DFT results

Boltzmann equation in r²SCAN+rVV10 run on hexagonal aluminum monotelluride (P63/mmc, no. 194) finished: fraction of the phonon thermal conductivity carried by interband tunneling at 300 K (r2SCAN BTE) = 0.27 %, ratio of maximum to minimum directional lattice thermal conductivity at 300 K from the Boltzmann transport equation with the r2SCAN functional = 13.74, lowest principal lattice thermal conductivity at 300 K from the phonon Boltzmann equation with r2SCAN force constants = 1.77 W/m-K, r2SCAN Boltzmann-equation mean phonon linewidth relative to frequency at 300 K = 0.51 %, isotropically averaged lattice contribution to the thermal conductivity at 300 K (vdW-corrected r2SCAN) = 16.8 W/m-K
Boltzmann equation in r²SCAN run on xenotime-type lutetium arsenate finished: fraction of the phonon thermal conductivity carried by interband tunneling at 300 K (r2SCAN BTE) = 2.99 %, ratio of maximum to minimum directional lattice thermal conductivity at 300 K from the Boltzmann transport equation with the r2SCAN functional = 1.28, lowest principal lattice thermal conductivity at 300 K from the phonon Boltzmann equation with r2SCAN force constants = 9.74 W/m-K, r2SCAN Boltzmann-equation mean phonon linewidth relative to frequency at 300 K = 1.39 %, average lattice thermal conductivity at 300 K (r2SCAN) = 10.65 W/m-K
Boltzmann equation in r²SCAN+rVV10 run on Zn5Se4S (Imm2) finished: fraction of the phonon thermal conductivity carried by interband tunneling at 300 K (r2SCAN BTE) = 1.55 %, r2SCAN+rVV10 anisotropy ratio (max/min) of the lattice thermal conductivity at 300 K = 1.17, lowest directional κL at 300 K (r2SCAN+vdW) = 13.59 W/m-K, average frequency-normalised phonon broadening at 300 K from r2SCAN including dispersion interactions = 1.2 %, isotropic average of the lattice thermal conductivity tensor at 300 K (Boltzmann transport, r2SCAN meta-GGA) = 14.78 W/m-K
Boltzmann equation in r²SCAN+rVV10 run on monoclinic ordered ZnSnAs1.5P0.5 (C2, no. 5) finished: fraction of the phonon thermal conductivity carried by interband tunneling at 300 K (r2SCAN BTE) = 0.54 %, ratio of maximum to minimum directional lattice thermal conductivity at 300 K from the Boltzmann transport equation with the r2SCAN functional = 1.11, lowest principal lattice thermal conductivity at 300 K from the phonon Boltzmann equation with r2SCAN force constants = 17.53 W/m-K, r2SCAN Boltzmann-equation mean phonon linewidth relative to frequency at 300 K = 1.05 %, isotropically averaged lattice contribution to the thermal conductivity at 300 K (vdW-corrected r2SCAN) = 18.6 W/m-K; vs expt.: ZnSnAs1.5P0.5 (alloy, I-42d): thermal conductivity = 2.8 W/(m K) (300 K, flash thermal diffusivity)
Boltzmann equation in r²SCAN run on monoclinic CuInMg2Se4 (Cm, no. 8) finished: fraction of the phonon thermal conductivity carried by interband tunneling at 300 K (r2SCAN BTE) = 3.00 %, maximum-to-minimum directional phonon thermal conductivity ratio at 300 K from the r²SCAN functional = 1.38, lattice thermal conductivity along the least conductive direction at 300 K (r2SCAN) = 3.20 W/m-K, r2SCAN average phonon linewidth-to-frequency ratio at 300 K = 2.5 %, isotropic average of the lattice thermal conductivity tensor at 300 K (Boltzmann transport, r2SCAN meta-GGA) = 3.84 W/m-K
Boltzmann equation in r²SCAN run on trigonal CdHfN2 (P3m1, no. 156) finished: fraction of the phonon thermal conductivity carried by interband tunneling at 300 K (r2SCAN BTE) = 2.46 %, ratio of maximum to minimum directional lattice thermal conductivity at 300 K from the Boltzmann transport equation with the r2SCAN functional = 1.47, lowest principal lattice thermal conductivity at 300 K from the phonon Boltzmann equation with r2SCAN force constants = 5.70 W/m-K, r2SCAN Boltzmann-equation mean phonon linewidth relative to frequency at 300 K = 3.04 %, average lattice thermal conductivity at 300 K (r2SCAN) = 7.49 W/m-K
Boltzmann equation in r²SCAN run on monoclinic lanthanum diphosphide (Cc, no. 9) finished: fraction of the phonon thermal conductivity carried by interband tunneling at 300 K (r2SCAN BTE) = 4.64 %, ratio of maximum to minimum directional lattice thermal conductivity at 300 K from the Boltzmann transport equation with the r2SCAN functional = 1.20, lowest principal lattice thermal conductivity at 300 K from the phonon Boltzmann equation with r2SCAN force constants = 2.66 W/m-K, r2SCAN Boltzmann-equation mean phonon linewidth relative to frequency at 300 K = 1.66 %, isotropic average of the lattice thermal conductivity tensor at 300 K (Boltzmann transport, r2SCAN meta-GGA) = 2.96 W/m-K
Boltzmann equation in r²SCAN run on monoclinic KO8Ta3 (P21/c, no. 14) finished: fraction of the phonon thermal conductivity carried by interband tunneling at 300 K (r2SCAN BTE) = 26.35 %, maximum-to-minimum directional phonon thermal conductivity ratio at 300 K from the r²SCAN functional = 2.17, lattice thermal conductivity along the least conductive direction at 300 K (r2SCAN) = 1.46 W/m-K, r2SCAN average phonon linewidth-to-frequency ratio at 300 K = 2.4 %, isotropic average of the lattice thermal conductivity tensor at 300 K (Boltzmann transport, r2SCAN meta-GGA) = 2.12 W/m-K
Boltzmann equation in r²SCAN+rVV10 run on PtGeSe (Pca21) finished: fraction of the phonon thermal conductivity carried by interband tunneling at 300 K (r2SCAN BTE) = 0.40 %, ratio of maximum to minimum directional lattice thermal conductivity at 300 K from the Boltzmann transport equation with the r2SCAN functional = 1.36, lowest principal lattice thermal conductivity at 300 K from the phonon Boltzmann equation with r2SCAN force constants = 14.14 W/m-K, r2SCAN Boltzmann-equation mean phonon linewidth relative to frequency at 300 K = 0.29 %, isotropic average of the lattice thermal conductivity tensor at 300 K (Boltzmann transport, r2SCAN meta-GGA) = 16.97 W/m-K
Boltzmann equation in r²SCAN run on rhombohedral O6PdSr4 (R-3c, no. 167) finished: fraction of the phonon thermal conductivity carried by interband tunneling at 300 K (r2SCAN BTE) = 10.41 %, ratio of maximum to minimum directional lattice thermal conductivity at 300 K from the Boltzmann transport equation with the r2SCAN functional = 1.29, lowest principal lattice thermal conductivity at 300 K from the phonon Boltzmann equation with r2SCAN force constants = 3.45 W/m-K, r2SCAN Boltzmann-equation mean phonon linewidth relative to frequency at 300 K = 1.87 %, isotropic average of the lattice thermal conductivity tensor at 300 K (Boltzmann transport, r2SCAN meta-GGA) = 3.78 W/m-K
Boltzmann equation in r²SCAN run on orthorhombic AlLa2Te (Cmcm, no. 63) finished: fraction of the phonon thermal conductivity carried by interband tunneling at 300 K (r2SCAN BTE) = 1.00 %, r2SCAN Boltzmann-equation mean phonon linewidth relative to frequency at 300 K = 1.00 %
Boltzmann equation in r²SCAN run on trigonal BaCu2GeS4 (P3121, no. 152) finished: fraction of the phonon thermal conductivity carried by interband tunneling at 300 K (r2SCAN BTE) = 11.00 %, ratio of maximum to minimum directional lattice thermal conductivity at 300 K from the Boltzmann transport equation with the r2SCAN functional = 1.08, lowest principal lattice thermal conductivity at 300 K from the phonon Boltzmann equation with r2SCAN force constants = 1.71 W/m-K, r2SCAN Boltzmann-equation mean phonon linewidth relative to frequency at 300 K = 4.60 %, average lattice thermal conductivity at 300 K (r2SCAN) = 1.8 W/m-K